Simulation summary

Q: What does PBEsol give for a neutral antimony vacancy in ordered AlP0.8Sb0.2 (I-4) (simulation box of 40 atoms)?
A: The net spin moment of the cell is 1 μB and the largest spin moment on one atom is 0.058 μB.

Task: estimate the r²SCAN result for Li substituting for Pd in TaPd (P4/nmm) (1 in 16).
Answer: density of states within about 0.4 eV of the Fermi level 0.604 states/eV per atom

Task: estimate the r²SCAN+D3(BJ) result for Pt3TeSe4S (Cm).
Answer: formation energy -0.44 eV per atom

Task: estimate the SOGGA result for a neutral phosphorus vacancy (site 1 of 2) in ordered Sn0.5Ge0.5InP2 (Fmm2) (32-atom cell, chemical potentials of the pure elements) (remark: doubtful: it includes the strain energy of another functional's geometry).
Answer: formation energy 0.44 eV

Q: What does HSE06 give for the (110) surface of MoNiAu2 (P4mm) (3.9 Å film) (remark: doubtful: it includes the strain energy of another functional's geometry)?
A: The surface energy is 1.53 J/m².

Task: estimate the r²SCAN result for palladium-site cobalt (10-fold site) in Ca2Pd6Sb (C2/m) (1 in every 24 substituted).
Answer: density of states within about 0.4 eV of the Fermi level 0.467 states/eV per atom, spin polarisation near the Fermi level -1.76 %, net spin moment of the cell 1.992 μB and largest spin moment on one atom 2.015 μB

Task: estimate the r²SCAN result for a neutral Hf vacancy in ScHfCuGa (F-43m) (32-atom cell).
Answer: mean outward shift of the defect site's first shell of neighbours 0.007 Å and largest shift of a host atom 0.365 Å

Task: estimate the HISS result for cobalt-site palladium (5-fold site) in YCo2Ge2 (Cmme) (1 in every 12 substituted).
Answer: density of states within about 0.4 eV of the Fermi level 0.389 states/eV per atom

Q: What does PBEsol give for BaSrSO (I-4m2)?
A: The hole mass (harmonic mean over directions) is 0.662 m_e and the highest zone-centre vibration of the computed cell is 366.6 cm⁻¹.

Task: estimate the HSE12 result for BaSn2O3(001) surface (Imma) (t_film = 15.4 Å).
Answer: computed smallest direct gap 1.969 eV

Task: estimate the HSE06+D3(BJ) result for Bi substituting for Ta in Ta2WVS8 (P-6m2) (1 in 6).
Answer: density of states within about 0.4 eV of the Fermi level 0.175 states/eV per atom, spin polarisation near the Fermi level -7.79 % and largest spin moment on one atom 1.192 μB

Task: estimate the PBEsol result for titanium-site rhodium in half-Heusler TiPtGe (F-43m) (1 in every 8 substituted).
Answer: substitution energy 3.83 eV

Task: estimate the PBEsol result for SrPd2In(10-10) surface (P6_3/mmc) (t_film = 11.9 Å).
Answer: computed band gap 0.00 eV

Task: estimate the r²SCAN+rVV10 result for aluminum-site lead (site 4 of 4) in Ta2NbAl9 (I4/mmm) (1 in every 36 substituted).
Answer: density of states within about 0.4 eV of the Fermi level 0.158 states/eV per atom

Q: What does r²SCAN+SOC give for BaCuSi (P4/nmm)?
A: The density of states within about 0.4 eV of the Fermi level is 0.510 states/eV per atom.

Task: estimate the mBJ result for GeCu2O4 (Fddd).
Answer: largest spin moment on one atom 0.780 μB
Measurements on GeCu2O4 (I41/amd) find an ordered moment of 0.89 μB (for Cu, 2 K, neutron powder diffraction).

Q: What does rev-vdW-DF2 give for beta-TeO3?
A: The computed widest gap near the Fermi level is 1.462 eV and the computed gap between filled and empty levels is 1.462 eV.
Experiment gives it a band gap of 3.25 eV (VF3-type rhombohedral (phase I, beta-TeO3), powder).

Task: estimate the MACE-MPA-0 (machine-learned potential) result for vanadium-site cobalt in CrV2S4 (P-1) (1 in every 8 substituted).
Answer: substitution energy 1.63 eV

Q: What does HSE06 give for the (010) surface of ScTa2Ru (Immm) (4.5 Å film)?
A: The work function is 4.15 eV.

Task: estimate the r²SCAN result for a neutral niobium vacancy (site 3 of 7) in Nb13W3 (Amm2) (32-atom supercell, Nb-rich conditions).
Answer: formation energy 3.33 eV

Task: estimate the PBEsol result for zinc-site bismuth in ZnSeO3 (Pnma) (1 in every 8 substituted).
Answer: net spin moment of the cell 1 μB and largest spin moment on one atom 0.136 μB

Task: estimate the HSE06 result for a neutral carbon vacancy (next to 4 Mo and 2 W) in WMo5C3 (Cm) (36-atom cell, chemical potentials of the pure elements) (remark: doubtful: it includes the strain energy of another functional's geometry).
Answer: formation energy 0.50 eV

Task: estimate the PBEsol result for Rh2ZnIn2 (P4/mbm).
Answer: elastic constant C33 196.6 GPa, elastic constant C44 67.24 GPa, Poisson's ratio (Hill average) 0.348, longitudinal speed of sound in a polycrystal 4.624 km/s, transverse speed of sound in a polycrystal 2.232 km/s and elastic Debye temperature 290.9 K

Q: What does PBEsol give for scandium-site titanium in ScZrRh2 (P4/mmm) (1 in every 8 substituted)?
A: The density of states within about 0.4 eV of the Fermi level is 0.800 states/eV per atom.